DFT results

Formula & Symmetry & Case & Theory & Remark & Result & lab value \\
\hline
Ba3Sr & - & (001) film, about 14 Å thick ({110} on the underlying cubic axes), with La for the outermost Ba & HSE06 & - & computed E$_{gap}$ 0.0 eV & - \\
LuPtP & P-6m2 & (11-20) surface, 8.1 Å film & r2SCAN+SOC & - & surface energy per unit area 1.6 J/m^2 & - \\
wolframite-type scandium tantalate & - & H$_{\mathrm{O}}$ (next to 2 Sc and 1 Ta), 1 in 16 & CAM-B3LYP & doubtful & computed largest eigenvalue gap in the neighborhood of the Fermi level 4.820 eV & - \\
strontium iron tin oxide (Sr$_3$Fe$_2$SnO$_9$) & P$\bar{3}$ & - & vdW-DF-cx & - & density of electronic states g(E) within roughly 0.4 eV on either side of the Fermi level 0.239 states/eV per atom; spin polarization P close to the Fermi level -20.25 %; max. atomic spin moment m$_s$ 2.998 μB & - \\
gallium(II) sulfide & Amm2 & - & rev-vdW-DF2 & - & average volume per atom 22 Å³ per atom & GaS (P63/mmc): volume = 21.57 Å³/atom (diffraction) \\
InSbTe$_2$ & P2$_1$/m & ultrathin sheet, 2 layers & BEEF-vdW & - & electron work function 4.2 eV & - \\
AlGa$_3$PAs$_3$ (11$\bar{2}$0) & P3m1 & 4.0 Å film & PBEsol & - & ionization energy 5.7 eV & - \\
barium zirconium ruthenium oxide (Ba$_2$ZrRuO$_6$) & Fm$\bar{3}$m & neutral V$_{\mathrm{O}}$, 30-atom cell, from the pure elements & r2SCAN & - & E$_{form}$ 4.7 eV & - \\